First-principles data

Calculations on Rb2SnI6 [Fm-3m] with PET-OMat-S (machine-learned potential) yield a mean atomic volume of 46.9 Å³/atom. Experimentally, it has a volume of 43.36 Å³/atom (diffraction).

Calculations on the (100) surface of HfO2 [P42/nmc] (7.2 Å film) with HSE06@PBE yield a calculated band gap Eg of 5.58 eV. Experiment gives bulk HfO2 (phase not stated) a band gap of 5.8 eV (approximate).

Calculations on the (11-20) surface plane of GaAlAsBi [R3m] (6.5 Å film) with PET-OMAD-S (machine-learned potential) yield a surface energy of 0.44 J m-2.

With DFT (PBEsol), we obtain for a neutral vacant Hf site (next to 3 Ge and 4 Si) in HfTiSiGe [P1] (32-atom cell) an average outward breathing displacement of the defect's nearest neighbours of -0.150 Å and a greatest distance moved by any host atom of 0.272 Å.

With SevenNet-l3i5 (machine-learned potential), we obtain for the (10-10) surface plane of AgCl [P6_3mc] (3.6 Å film) a surface energy of 0.07 J m-2.

Calculations on Pb substituting for In in InAlO3 [R32] (1 in 8) with DFT (PBEsol) yield a total spin magnetic moment of the cell of 0.924 μ_B and a maximum atom-resolved spin moment of 0.219 μ_B.

With SCAN, we obtain for the (11-20) surface plane of MgZn2Te3 [P3m1] (8.7 Å film) a calculated direct band gap of 2.421 eV.

With DFT-LDA, we obtain for Sb substituting for Cd in CsCdBr3 [P63/mmc] (1 in 6) (remark: doubtful: the moment doesn't fit the electron count, so bands are partly filled on this k-mesh) a total spin magnetic moment of the cell of 0.750 μ_B and a maximum atom-resolved spin moment of 0.574 μ_B.

Calculations on bcc Fe [Im-3m] with DFT-LDA yield a spin polarization near the Fermi level of 33.09 % and a maximum atom-resolved spin moment of 2.067 μ_B. In experiments on it, the ordered moment is 2.2 μB (for Fe, polarized neutron diffraction).

With PBE+D3(BJ), we obtain for a sheet of Bi2Sb2SeSTe4 an E_vac − E_CBM of 4.46 eV.

Calculations on Ge substituting for Si in edgarbaileyite (Hg6Si2O7) (1 in 4) with DFT (PBEsol) yield an a of 11.90 Å, a b lattice parameter of 7.649 Å, a c lattice constant of 6.035 Å, a doped-site bond distance d_avg, averaged over the 4 nearest neighbours of 1.756 Å and a relative variation of the volume per atom of 1.439 %.

Calculations on a neutral In-on-As antisite in In2Ga2P3As [R3m] (32-atom cell) with DFT (PBEsol) (remark: doubtful) yield a total spin magnetic moment of the cell of 0.199 μ_B and a maximum atom-resolved spin moment of 0.030 μ_B.

Calculations on Mo substituting for Bi in BiF5 [I4/m] (1 in 4) with DFT (PBE) yield a total spin magnetic moment of the cell of 0.926 μ_B and a maximum atom-resolved spin moment of 0.304 μ_B.

With DFT (PBEsol), we obtain for the (001) surface of Cu [Fm-3m] (14.3 Å film) a calculated band gap Eg of 0.00 eV. In experiments on bulk Cu (Fm-3m), the band gap is 0 eV (a metal, no gap).

Calculations on Cs3Rb3Cl3IBr2 [Cmm2] with DFT-LDA (remark: doubtful) yield a hole effective mass (harmonic mean over directions) of 1.330 m0.

With DFT-LDA, we obtain for ScAl2B5N8 [Cm] (remark: doubtful: it includes the strain energy of another functional's geometry) an E_form of -1.23 eV per atom.